Calculated properties

When the hafnium germanide Hf2Ge in I4/mcm, No. 140 (+1.6% biaxial strain parallel to (110)) is calculated with EV93 (remark: doubtful), the DOS near E_F (about ±0.2 eV) is 0.388 states/eV per atom.

When Fr2NaLiS2 in P-4m2 is calculated with PET-MAD-S 1.6 (machine-learned potential), the enthalpy of formation is -1.3 eV per atom.

When rutile-type PdF2 in P42/mnm (started as rutile) is calculated with LDA, the V/N is 13 Å³ per atom. Experiment gives it a volume of 13.64 Å³/atom (diffraction).

When CaPtSi3 in Cmmm is calculated with PBEsol (remark: without LO-TO splitting), the top zone-centre optical mode is 482 1/cm.

We ran HSE06+D3(BJ) on ScAs3Se4Te2 in Cm, No. 8 and found that its theoretical direct band gap is 0.955 eV.

We ran LDA on Gd3Pt2AuIn3 intermetallic in P-62m, No. 189 (fixed La3Pt2AuIn3 cell) and found that its DOS near E_F (about ±0.2 eV) is 0.772 states/eV per atom, its spin polarization near E_F is -14.91 % and its maximum local spin moment is 6.912 μB.

We ran HSE06 on the hafnium zirconium iron arsenide Hf4Zr2FeAs2 in Amm2, No. 38 and found that its V/N is 19 Å³ per atom.

We ran PBEsol on Co3Pt2 intermetallic in P-3m1, No. 164 (-0.75% biaxial strain parallel to (0001)) and found that its V/N is 13 Å³ per atom.

When V2ReS4Se2 in P3m1 is calculated with v2-sregTM, the net magnetization is 0.2 μB/atom.

When Hf2TaS5Te in Cm is calculated with rev-vdW-DF2, the enthalpy of formation is -1.4 eV per atom.

We ran r2SCAN on RuIn3 intermetallic in P42/mnm, No. 136 and found that its G_VRH is 53.66 GPa, its Young's modulus (Voigt–Reuss–Hill average) is 135.3 GPa, its stiffness matrix element C11 is 165.5 GPa, its stiffness matrix element C12 is 63.78 GPa and its stiffness matrix element C13 is 69.06 GPa.

When the gold aluminum carbide Au2Al2C3 in R3m, No. 160 (at 1.5 GPa) is calculated with r2SCAN, the V/N is 13 Å³ per atom.

When Co5WSi4 in P4/mmm is calculated with HSE12s (remark: doubtful), the V/N is 11 Å³ per atom.

When NaCl-type GaTe (ε_[001] = +0.75%, uniaxial) is calculated with r2SCAN, the V/N is 25 Å³ per atom. Experimentally, unstrained GaTe (C2/m) has a volume of 29.94 Å³/atom (diffraction).

We ran r2SCAN on the indium aluminum selenide In2AlSe4 in P-421m, No. 113 and found that its DOS near E_F (about ±0.4 eV) is 0.289 states/eV per atom and its total-energy difference E − E(ordered I-42m) is 44.30 meV per atom.

When the strontium cobalt gallium oxide SrCoGaO6 in P-31c, No. 163 is calculated with PBEsol, the maximum local spin moment is 1.344 μB.